Calculated properties

Task: estimate the DFT-PBEsol result for the lead nickel bismuth fluoride PbNiBiF [P4/nmm] ([001] axis strained uniaxially by -0.75%).
Answer: volume 20 A^3/atom

Task: estimate the HSE06+D3 result for C₅H₄P₂O₃Se₂ [P1̄].
Answer: volume 16 A^3/atom

Task: estimate the DFT-PBEsol result for Lu₂SiSe [R3̄m].
Answer: volume 22 A^3/atom

Task: estimate the hybrid DFT (HSE06) result for FeSbO4 [I41md] (+2.4% biaxial strain in the (001) plane).
Answer: volume 11 A^3/atom

Q: What does DFT (r2SCAN) give for NaBiSTe [R3m]?
A: The volume is 28 A^3/atom.

Task: estimate the DFT (r2SCAN) result for ordered In₀.₂₅Al₀.₇₅P₀.₂₅As₀.₇₅ [Pmm2].
Answer: volume 23 A^3/atom

Task: estimate the DFT (r2SCAN) result for Co5GaAs [P4/mmm].
Answer: volume 12 A^3/atom

Task: estimate the DFT-PBEsol result for the strontium calcium thallium arsenide Sr₂CaTl₂As₄ [C2/m].
Answer: volume 27 A^3/atom

Task: estimate the hybrid DFT (HSE06) result for intermetallic Zr₄Ti₂TaBi [Amm2].
Answer: volume 21 A^3/atom

Q: What does DFT (r2SCAN) give for Sn4Ge2Se3Te3 [P2/m] (at 2 GPa)?
A: The volume is 27 A^3/atom.

Task: estimate the DFT-PBEsol result for intermetallic PtCu [P2₁3].
Answer: volume 14 A^3/atom

Q: What does DFT-PBEsol give for intermetallic CoNi [P4/nmm]?
A: The volume is 10 A^3/atom.

Q: What does DFT-PBEsol give for MnSeO₄ [Cmcm] ((001) in-plane biaxial strain of -0.75%)?
A: The volume is 13 A^3/atom.
Experiment gives unstrained MnSeO4 (Pnma) a volume of 13.39 Å³/atom (diffraction).

Task: estimate the DFT-PBEsol result for CsK₂AsO₄ [I4̄2m] ([110] axis strained uniaxially by +0.5%).
Answer: volume 20 A^3/atom

Q: What does PET-OMat-S (machine-learned potential) give for the lanthanum silver sulfide La₄AgS₇ [C2/m]?
A: The volume is 25 A^3/atom.

Q: What does PET-OMat-S (machine-learned potential) give for ordered Cd₂Mg₀.₅Hg₀.₅BeTe₄ [Imm2]?
A: The volume is 32 A^3/atom.